HSE06 hybrid DFT run on trigonal Ni4Ta2O9 (P-3c1) finished: volume per atom = 10.6 Å^3/atom
r2SCAN meta-GGA run on orthorhombic Y2PdSn6 (Cmmm) finished: ΔEf = -0.55 eV atom⁻¹
HSE06 hybrid DFT run on rhombohedral GdSiS3 (R-3) finished: computed energy gap = 2.01 eV
HSE06 hybrid DFT run on monoclinic Mg2Ni3O6 (C2/m) finished: computed smallest direct gap = 2.52 eV, ρ_calc = 5.03 g/cm³, formation energy ΔEcp relative to the most competing phases = 78 meV atom⁻¹
r2SCAN meta-GGA run on orthorhombic Hf2TiO6 (Pbcn) finished: bulk modulus B0 = 170 GPa
r2SCAN meta-GGA run on tetragonal CaY2MgAl2Hf2O12 (I-42d) finished: formation energy ΔEcp relative to the most competing phases = 8 meV atom⁻¹
r2SCAN meta-GGA run on monoclinic Sc4TaC4 (C2/m), (010) face finished: specific surface energy = 1.64 J m-2
SCAN run on Pb2GeO6 (Pbcn) finished: ΔEf = -1.16 eV atom⁻¹
r2SCAN meta-GGA run on norsethite BaMg(CO3)2 (R-3m) finished: total magnetic moment per atom = 0.00 μ_B/atom
r2SCAN meta-GGA run on tetragonal Na2CaPt2 (I4/mmm) finished: total magnetic moment per atom = 0.00 μ_B/atom
r2SCAN meta-GGA run on monoclinic Li8Sr3Ca3CuP3N12 (P2_1), gap: HSE06, wavelength: 589, thickness: 500 finished: computed Kane energy at the minimum direct band gap = 0.02 eV
r2SCAN meta-GGA run on tetragonal CaSnAs2 (I-42d) finished: volume per atom = 29.8 Å^3/atom
r²SCAN+D4 run on schmitterite (UTeO5) (Pbcm) finished: ρ_calc = 7.02 g/cm³, formation energy ΔEcp relative to the most competing phases = -29 meV atom⁻¹ [measured: density = 6.878 g/cm³ (schmitterite)]
r2SCAN meta-GGA run on rhombohedral Mg3Hf4N8 (R-3m) finished: bulk modulus B0 = 167 GPa
r2SCAN meta-GGA run on HgZn2Si3As6 (C2) finished: ρ_calc = 5.37 g/cm³, formation energy ΔEcp relative to the most competing phases = 19 meV atom⁻¹, cohesive energy per atom = 3.08 eV atom⁻¹
r2SCAN meta-GGA run on tetragonal Sc3HfZrCN4 (I4mm) finished: volume per atom = 11.8 Å^3/atom
r²SCAN+rVV10 run on tetragonal Li8PbHg4Sn3Te16 (P-4m2) finished: ΔEf = -0.53 eV atom⁻¹
r2SCAN meta-GGA run on ZrTiZn4 (F-43m) finished: ΔEf = -0.34 eV atom⁻¹
r²SCAN+rVV10 run on Sc14Se6S15 (P21/m) finished: volume per atom = 21.8 Å^3/atom
the study of a defect (r²SCAN+rVV10, against HSE06's band edges) run on orthorhombic Ga2Te3 (C222_1), Si substitutional on Ga (Si_Ga) finished: defect formation enthalpy at mid-gap EF under the growth conditions most favourable to the defect = 0.52 eV
HSE06 hybrid DFT run on monoclinic Ga2Al4O9 (C2/m) finished: total magnetic moment per atom = 0.00 μ_B/atom
r2SCAN meta-GGA run on orthorhombic Cu3PSe4 (Pmn2_1) finished: ε∞ (r2SCAN) = 12.42
HSE06 hybrid DFT run on cubic Rb2PtI6 (Fm-3m) finished: computed energy gap = 0.98 eV [measured: optical gap = 1.33 eV (powder)]
r2SCAN meta-GGA run on orthorhombic SrAu2SnSe4 (C222_1), elements: metals finished: minimum anti-site pair energy = 1.48 eV